Computed values

* tetragonal KAg2SbSe4 (I-42m, #121), (100) biaxial strain, ε = +1%: PBEsol (remark: without LO-TO splitting) highest optical phonon frequency at Γ 239 1/cm
* Rb2V2Br5Cl (Amm2): BLYP+U (remark: not the ground state) maximum local spin moment 2.709 μ_B
* NaBaBi (F-43m): MS2 formation energy from the elements -0.72 eV/atom
* tetragonal Ca2Au2SeTeF2 (P4mm, #99): LDA CBM effective mass 0.16 m₀
* cubic TaVMoIr (F-43m, #216): LDA formation energy from the elements -0.32 eV/atom
* tetragonal ordered PbS0.25Se0.5Te0.25 (P4mm, #99): PBEsol unit cell dimension a 4.342 Å, unit-cell edge length c 12.42 Å, calculated density 8.127 g/cc, mean NN distance 2.943 Å
* Cs2GeCl5I (I4mm): PBEsol (remark: doubtful) static dielectric constant 7.7
* triclinic AgCdVSO3 (P1, #1): PBEsol (remark: doubtful) unit-cell edge length c 5.370 Å
* tetragonal KBiF4 (P4/mmm, #123): LDA CBM effective mass 0.49 m₀
* orthorhombic IrCoSi2 (Pmn21, #31), fixed IrPdSi2 cell: HISS density of states within about 0.2 eV of the Fermi energy 0.487 states/eV per atom
* rhombohedral Al2GaAs3 (R3, #146): PET-OMAD-S (machine-learned potential) minimum optical phonon frequency ω_min at the Γ point (imaginary modes negative) 57.59 1/cm
* tetragonal Ga3Al2N2As3 (I-4m2, #119): PET-MAD-S 1.6 (machine-learned potential) K0 99 GPa
* Li2TlP (Fm-3m): r²SCANh calculated min. direct gap 0.380 eV
* trigonal Li3Lu2ScTe6 (P-31m, #162): r²SCAN static dielectric constant 19.2
* rhombohedral YHBrI (R3m, #160): TASK hole effective mass mh* harmonically averaged over directions 1.081 m₀
* orthorhombic ZnP2 (Pna21, #33): PET-OMat-S+D3(BJ) (machine-learned potential) (remark: without LO-TO splitting) highest optical phonon frequency at Γ 474 1/cm
* BeO (F-43m), -3% biaxial strain in the (001) plane: DD-r²SCANH calculated min. direct gap 11.78 eV; vs lab value: unstrained BeO (wurtzite, P63mc): band gap = 10.6 eV
* trigonal CsNaSeF6 (P312, #149), (0001) biaxial strain, ε = -1%: r²SCAN strain along the (0001) plane normal 1.027 %
* wurtzite BP, under uniaxial strain of -3.6% in the [0001] direction: r²SCAN+D3(BJ) (remark: without LO-TO splitting) highest optical phonon frequency at Γ 872 1/cm; vs lab value: unstrained BP (zinc blende, F-43m): highest zone-centre phonon = 794 cm⁻¹ (300 K, Raman scattering)
* tetragonal MnCuAl (P4/nmm, #129): r²SCAN volume per atom 11.7 Å3/atom
* rhombohedral ZnHfF6 (R-3, #148): DD-r²SCANH+SOC calculated min. direct gap 12.80 eV
* IrNi5 (Cmmm), -1.5% biaxial strain in the (010) plane: r²SCAN (remark: without LO-TO splitting) highest optical phonon frequency at Γ 287 1/cm
* SrPdSi3 (I4mm): r²SCAN+SOC volume per atom 18.6 Å3/atom
* trigonal CsKPF6 (P3m1, #156): r²SCAN (remark: doubtful: it relaxed to a cell whose proportions differ from the given one's by over 8%; without LO-TO splitting) highest optical phonon frequency at Γ 611 1/cm